DFT results

* GaAl₂BP₄ (P3m1): GGA-PBEsol formation enthalpy -0.29 eV/atom
* Zr3S2Se4 (P3m1), P substituting for S (site 2 of 2), 25% P: DFT-LDA (remark: doubtful) net spin magnetic moment per cell 0.100 Bohr magnetons, maximum site-projected spin moment 0.020 Bohr magnetons
* MgNiO2 (Pmmm), N substituting for O (next to 4 Mg and 2 Ni), 1 in 24: r²SCAN lattice parameter a 2.971 angstrom, lattice parameter b 2.955 angstrom, c-axis lattice parameter 4.159 angstrom, average distance from the impurity site to the 6 nearest atoms 2.080 angstrom, volume change per atom 0.244 %
* SrO₂ (Cmcm), substitutional rubidium impurity at the strontium site, 1/12 substitution: r²SCAN+D3(BJ) computed largest spacing between adjacent energy levels near the Fermi level 2.946 eV, computed E_LUMO − E_HOMO 0.159 eV
* ZnSiO₃ (R3m): GW (G0W0 from r²SCAN) computed largest spacing between adjacent energy levels near the Fermi level 4.407 eV, computed E_LUMO − E_HOMO 4.407 eV
* Cs₃CdBr₅ (I4/mcm): B1WC computed largest spacing between adjacent energy levels near the Fermi level 4.264 eV, computed E_LUMO − E_HOMO 4.264 eV
* (100) La₂ScTe₂S₂ surface (I4/mmm), t_film = 7.2 Å: r²SCAN+D3(BJ)-ATM surface energy per unit area 0.72 J m-2
* MnCo₂Ga₃ (P4/mmm), neutral cobalt-on-manganese antisite, cell size N_atoms = 24: PBEsol+DMFT long-time d-shell moment in the paramagnet (maximum over sites) 2.857 Bohr magnetons, maximum equal-time d-shell moment 3.166 Bohr magnetons
* Ta₂Nb₃V₂N₇ (P3m1), substitutional chlorine impurity at the nitrogen site (site 4 of 7), dopant: Cl, 14.3%: r²SCAN (remark: doubtful) net spin magnetic moment per cell 0.160 Bohr magnetons, maximum site-projected spin moment 0.224 Bohr magnetons
* (100) MoMn₂B₄ surface (Immm), t_film = 7.5 Å: r²SCAN net spin moment 0.69 μB per atom
* hcp In: r²SCAN N(E) within ~0.4 eV of EF 0.455 states/eV per atom
* (110) HfTi₄C₂N₃ surface (I4mm), t_film = 8.6 Å: r²SCAN+D3(BJ)-ATM N(E) within ~0.2 eV of EF 0.308 states/eV per atom
* HgAlGa₃Sb₄Te (Pm): r²SCAN volume per atom 30.1 A^3/atom
* TiCrP (P6̄2m): optB88-vdW volume per atom 12.8 A^3/atom; vs lab value: volume = 12.96 Å³/atom (diffraction)
* (001) scheelite-type GdVO₄ surface, t_film = 5.6 Å: r²SCAN electron affinity χ 3.94 eV
* Ti₆CoGa₂ (P6̄2m), neutral hydrogen in an interstitial position, pure-element reservoirs, 27-atom supercell: r²SCAN formation energy -0.69 eV
* Ga₂Al₂P₃As (Cmm2), neutral aluminum-on-arsenic antisite, cell size N_atoms = 32: r²SCAN average outward displacement of the defect's nearest neighbors 0.084 angstrom, maximum atomic displacement in the host lattice 0.123 angstrom
* CdSnWO6 (P42nm), (100) surface, 4.8 Å film: r²SCAN+rVV10 surface energy per unit area 1.14 J m-2
* Rh₂Ni₃ (R3̄m): PET-OMat-S (machine-learned potential) volume per atom 12.4 A^3/atom
* SnGeBi₄Te₈ (P2/m): r²SCAN+rVV10 volume per atom 33.3 A^3/atom
* DyPtSb (F4̄3m): GGA-PBEsol N(E) within ~0.2 eV of EF 2.863 states/eV per atom, average Fermi velocity 0.476 10⁵ m/s, spin polarization P close to the Fermi level -94.82 %, maximum site-projected spin moment 4.805 Bohr magnetons
* K₂AsHF₆ (P1), neutral missing fluorine atom (site 4 of 6), pure-element reservoirs, 30-atom supercell: r²SCAN formation energy 5.38 eV
* CaRhAl₁₁ (P1̄): r²SCAN-L N(E) within ~0.4 eV of EF 0.369 states/eV per atom
* LaPtAs (I4₁md): GGA-PBEsol computed band gap 0.00 eV
* MgAg₅Zn (P4/mmm), neutral interstitial magnesium, cell size N_atoms = 28: GGA-PBEsol N(E) within ~0.4 eV of EF 0.298 states/eV per atom
* (110) RbScO₂ surface (I4̄2d), t_film = 8.4 Å: HISS (remark: doubtful: it includes the strain energy of another functional's geometry) surface energy per unit area 1.05 J m-2
* InAl9Sb10 (P1), neutral In-on-Al antisite (site 4 of 9), 40-atom cell, from the pure elements: r²SCAN formation energy 0.11 eV
* Ga₆PAs₄Sb (Pmm2): HSE computed largest spacing between adjacent energy levels near the Fermi level 1.166 eV, computed E_LUMO − E_HOMO 1.166 eV
* (101̄0) Ba₂Pt₂Al surface (R3̄m), t_film = 7.5 Å: PET-OMat-S (machine-learned potential) surface energy per unit area 0.57 J m-2
* TaFeRhZn (F4̄3m), substitutional niobium impurity at the tantalum site, 1/8 substitution: GGA-PBEsol N(E) within ~0.4 eV of EF 0.325 states/eV per atom
* (001) La₂Pd₂Au₃ surface (C2/m), t_film = 13.4 Å: SOGGA N(E) within ~0.2 eV of EF 0.553 states/eV per atom
* Hf₂W₁₀Mo₉C₂₁ (P31m), near pair: GGA-PBEsol (remark: doubtful) E_int of the pair (< 0 for attraction) 0.157 eV